We ran DD-r2SCANH on the Cr_Hf defect in 1T-HfS₂ (P3̄m1) (sublattice concentration 1/9) (remark: doubtful: the moment doesn't fit the electron count, so bands are partly filled on this k-mesh) and found that its calculated widest gap near the Fermi level is 1.563 eV, its calculated gap between filled and empty levels is 0.000 eV, its net spin moment of the cell is 2.25 μB and its largest spin moment on one atom is 3.056 μB. In experiments on undoped HfS2 (1T, CdI2-type, P-3m1), the band gap is 1.99 eV (300 K, optical absorption).